Computed values

At the r2SCAN, of the electrons alone, at long wavelengths level, LiHoMgWN4 [I-4] shows an optical birefringence of 0.190 and a n of 2.312.
At the r2SCAN, quasi-harmonic to first order level, nickel trialuminide (NiAl₃) [Pnma, orthorhombic] shows a mean linear thermal expansion coefficient at 300 K from r2SCAN of 11.6 ×10⁻⁶ K⁻¹, a mean linear CTE (300–1000 K, r2SCAN) of 12.7 ×10⁻⁶ K⁻¹, a Grüneisen γ (300 K, r²SCAN) of 1.65 and an αV BT (300 K, r²SCAN) of 4.23 MPa/K.
At the r2SCAN+rVV10 level, NbTiTe₄ [P2/m, monoclinic] shows a ρ_calc of 6.59 g/cm³, an energy above the lowest-energy combination of other phases of 27 meV per atom, a crystal binding energy relative to isolated atoms of 4.25 eV atom⁻¹ and a DOS at EF of 0.59 per eV per atom.
At the HSE level, Be₂W₂SiC₄ [R-3m, rhombohedral] shows an enthalpy of formation of -0.01 eV atom⁻¹.
According to r²SCAN, BeNbZrB₃ [P3m1, trigonal] has a bulk resistivity at room temperature of 12.1 μΩ-cm.
According to r2SCAN+rVV10, In8As7P [F-43m] has a calculated Eg of 0.23 eV.
At the r2SCAN+rVV10 level, K₃As₆P [P4₁, tetragonal] shows a ρ_calc of 3.25 g/cm³, an energy above the lowest-energy combination of other phases of 24 meV per atom and a crystal binding energy relative to isolated atoms of 2.90 eV atom⁻¹.
At the r²SCAN level, V₂RhIn₅Zn₄O₁₈ [C2/m, monoclinic] shows an enthalpy of formation of -1.88 eV atom⁻¹.
At the r2SCAN+rVV10 level, wurtzite aluminium antimonide shows a ρ_calc of 4.23 g/cm³, an energy above the lowest-energy combination of other phases of 7 meV per atom and a crystal binding energy relative to isolated atoms of 3.50 eV atom⁻¹. Measurements on AlSb (F-43m) find a cohesive energy of 160 kcal/mol, or 3.47 eV per atom. Measurements on AlSb (sphalerite, F-43m) find a density of 4.218 g/cm³.
At the r2SCAN+U level, AuFeO₂ [P4₁2₁2, tetragonal] shows a ρ_calc of 7.49 g/cm³ and an energy above the lowest-energy combination of other phases of 193 meV per atom.
According to GGA-PBEsol, sodium magnesium orthophosphate (NaMgPO₄) [P6₃, hexagonal] has a highest longitudinal piezoelectric stress constant of 0.28 C m⁻², a maximum longitudinal piezoelectric strain coefficient of 6.5 pC/N, a maximum piezoelectric voltage constant g33 of 107.1 mV m/N, a max. piezoelectric shear coefficient d_shear of 9.1 pC/N, a hydrostatic piezoelectric strain constant of 1.0 pC/N and a maximum electromechanical coupling coefficient k_t² of 2.4 %.
According to r²SCAN, the (0 1 0) facet of YSbO₄ [C2/c, monoclinic] has an ionisation energy of 7.63 eV.
According to HSE, chalcopyrite magnesium germanium diphosphide has a volume of 22.0 Å3/atom.
At the r²SCAN level, the (3 1 0) facet of Sc₄C₃ [I-43d, cubic] (remark: may be polar) shows a surface energy σ of 1.95 J/m2.
According to AMSET without the carriers' screening of phonons (r2SCAN's bands fitted to HSE06's, with spin-orbit coupling), SnCu₂BaTe₄ [Ama2, orthorhombic] (temperature: 300, bands: hse06, carriers: holes, doping: 19) has a hole mobility at 300 K (AMSET) of 79 cm2/V·s, a μh (AMSET, 300 K, second-best axis) of 45 cm2/V·s, a relative contribution of polar optical phonons to hole scattering in the pure crystal at 300 K of 96 %, a hole POP scattering rate at 300 K (undoped crystal) of 39.9 per ps, a hole mobility at p = 10¹⁹ cm⁻³ and 300 K (AMSET) of 51 cm2/V·s and an electrical conductivity σ computed with AMSET for 10¹⁹ cm⁻³ hole doping at 300 K of 81 S/cm.
At the r²SCAN level, Cs4HgGa12Sb6P4 [I-43m] shows a shear modulus G of 42 GPa and a Young modulus of 98 GPa.
At the r²SCAN level, Y₄PbSi₃O₁₃ [P6₃, hexagonal] shows a volume of 12.6 Å3/atom.
According to GGA-PBEsol, Bi₂GeO₅ [Cmc2₁, orthorhombic] has a static relative permittivity εs entering the polaron model of 31.7 and an average LO phonon energy of 46 meV.
According to r²SCAN, SnGaSr [P6₃/mmc, hexagonal] has an enthalpy of formation of -0.64 eV atom⁻¹.
At the r²SCAN level, PtCo₆TiHf₆CaSb₇As [R3m, rhombohedral] shows a shear modulus G of 58 GPa and a Young modulus of 149 GPa.
At the r²SCAN level, Nb₃N₄ [Pm-3m, cubic] shows a ρ_calc of 7.05 g/cm³, an energy above the lowest-energy combination of other phases of 138 meV per atom, a crystal binding energy relative to isolated atoms of 6.57 eV atom⁻¹ and a DOS at EF of 0.25 per eV per atom.
According to r²SCAN, AlMgSiP₃ [Cc, monoclinic] has an enthalpy of formation of -0.58 eV atom⁻¹.
According to HSE, KBiTe2 [R-3m] has a calculated direct band gap of 1.89 eV.
According to r2SCAN+U, copper monoxide (CuO) [I4₁/acd, tetragonal] has a shear modulus G of 63 GPa and a Young modulus of 168 GPa. In experiments on CuO (C2/c), the shear modulus is 47 GPa (polycrystal, measured elastic data extrapolated to full density) and the Young's modulus is 125 GPa (polycrystal, measured elastic data extrapolated to full density).